Cu$_{2}$MnSnSe$_{2}$S$_{2}$ in #42, 1 + 1 superlattice / DFT-PBE / mean distance from Se to its 4 nearest neighbours: 2.511 Å
InGaN$_{2}$ in #156 / GW (G₀W₀@PBEsol) / calculated band gap: 1.01 eV [experiment: In0.5Ga0.5N (alloy, wurtzite, P63mc): band gap 1.75 eV (film, 295 K, optical absorption)]
CsLuSeS in #10, 1 + 1 superlattice / LAK / volume: 30.6 Å³ per atom
In$_{2}$Al$_{2}$AsSb$_{3}$ in #25 / MACE-MPA-0+D3(BJ) (machine-learned potential) / volume: 30.0 Å³ per atom